DFT results

compound; theory; VRH Poisson's ratio; vL (polycrystal) [km s⁻¹]; polycrystalline shear wave velocity [km s⁻¹]; θD from the mean sound velocity [K]; measured
rocksalt gallium nitride; DFT-HSE06; 0.230; 7.949; 4.710; 738.0; "GaN (P63mc): longitudinal speed of sound 7.799 km/s (single crystal, average of measured single-crystal elastic constants), transverse speed of sound 4.44 km/s (from the single-crystal elastic constants), Debye temperature 608 K; GaN (wurtzite, P63mc): Poisson's ratio 0.23"